hybrid DFT (HSE06) run on Ni₃Sn (space group No. 139) finished: computed bandgap energy = 0.00 eV; vs expt.: Ni3Sn (P63/mmc): band gap 0 eV (a metal, no gap)
hybrid DFT (HSE06) run on Ru3Co2Ni2 (space group Cm) finished: computed bandgap energy = 0.00 eV
hybrid DFT (HSE06) run on LuFe4Ge2, (100) film, about 10 Å thick, with Sn for the outermost Ge finished: computed bandgap energy = 0.00 eV
hybrid DFT (HSE06) run on KTaN₂ (space group No. 122), (110) facet, 4.1 Å thick layer finished: computed bandgap energy = 1.79 eV; vs expt.: bulk KTaN2 (Pbca): band gap 2.5 eV (powder, diffuse reflectance)
SG4 run on YPd2Sn2 (space group P4/nmm), (100) surface, 4.4 Å film finished: computed bandgap energy = 0.00 eV
evGW0@r²SCAN run on Ga₃NP₂ (space group No. 44) finished: computed bandgap energy = 1.39 eV
hybrid DFT (HSE06) run on B19 WIr, (110) facet, 3.5 Å thick layer finished: computed bandgap energy = 0.00 eV
hybrid DFT (HSE06) run on RhZnSn (space group No. 216), (110) facet, 10.7 Å thick layer finished: computed bandgap energy = 0.00 eV